Formula  Symmetry  Functional  Remark  Formation energy [eV/atom]  expt.
TlLiCa3O4  Cm  LDA  doubtful: it includes the strain energy of another functional's geometry  -2.54  -
AlAsO4  Cmmm  PBEsol  -  -2.06  AlAsO4 (P3121): formation enthalpy = -1431.1 kJ/mol (298.15 K)
Ca2Nb2O7  C2/m  vdW-DF-cx  doubtful: it includes the strain energy of another functional's geometry  -3.19  Ca2Nb2O7 (P21): formation enthalpy = -3346 kJ/mol (298.15 K)
tetragonal SrMg<sub>2</sub>As<sub>2</sub>  No. 139  PBEsol+D3  doubtful: it includes the strain energy of another functional's geometry  -0.87  -
Mg2Ni3In  R-3m  r2SCAN+rVV10  -  -0.12  -
CaThIBr5  P1  PET-MAD-S 1.6+D3(BJ) (machine-learned potential)  -  -2.20  -
Cr3Co6InGa2  Immm  r2SCAN  -  0.04  -
Rb2PbZn2S4  C2/m  rSCAN  doubtful: it includes the strain energy of another functional's geometry  -1.04  -
tetragonal Co<sub>2</sub>AuSi<sub>2</sub>  No. 127  PBEsol  -  -0.41  -
tetragonal BiAlPAs  No. 115  HSE06  -  -0.04  -
tetragonal In<sub>5</sub>As<sub>4</sub>Sb  No. 82  LDA  -  -0.18  -
Zn7Se2Te5  R3m  HSE06  -  -0.67  -
L10 CoPd  -  RPA@PBEsol  not the ground state; doubtful: it includes the strain energy of another functional's geometry  0.10  -
MoRu3  Pmmn  MS-PBEl  doubtful: it includes the strain energy of another functional's geometry  -0.04  -
monoclinic Sn<sub>2</sub>Cd<sub>2</sub>SeTe<sub>3</sub>  No. 6  MS0  -  -0.30  -
tetragonal Ti<sub>2</sub>PdSi<sub>2</sub>  No. 127  LDA  doubtful: it includes the strain energy of another functional's geometry  -0.87  -